Calculated properties

formula & symmetry & case & functional & volume [Å³/atom] & lab value \\
\hline
La4 O1 & Pm$\bar{3}$m, #221 & - & TM & 27.5 & - \\
Cu4 Mg1 Pt1 & F$\bar{4}$3m, #216 & - & DFT-PBEsol & 12.9 & - \\
ordered Hf$_{0.5}$Zr$_{0.5}$RuSb & P$\bar{4}$m2, #115 & - & HSEsol & 20.2 & - \\
tetragonal rutile vanadium dioxide & - & - & DFT (LDA) & 9.4 & volume = 9.77 Å³/atom (diffraction) \\
S2 Se4 Zr3 & P$\bar{3}$m1, #164 & - & rVV10 & 25.0 & - \\
CuPt-ordered In$_{0.5}$Al$_{0.5}$P & R3m, #160 & - & DFT-HSE06 & 22.9 & - \\
Ga2 In1 P3 & I$\bar{4}$m2, #119 & -1.2% biaxial strain in the (001) plane & MS1 & 21.9 & - \\
Cd1 Sn1 Sr1 Zn2 & Imm2, #44 & - & N12 & 23.2 & - \\
ZnPbTe2 & P-4m2 & - & DFT-r2SCAN & 37.1 & - \\
C2 Mo1 Zr1 & R3m, #160 & - & DFT-HSE06 & 14.2 & - \\
Al1 Cu2 Nb3 & P4/mmm, #123 & - & DFT-r2SCAN & 15.4 & - \\
silver thiophosphate & P$\bar{4}$3m, #215 & +1.5% biaxial strain in the (111) plane & DFT-PBEsol & 21.2 & unstrained Ag3PS4 (Pmn21): volume = 21.32 Å³/atom (diffraction) \\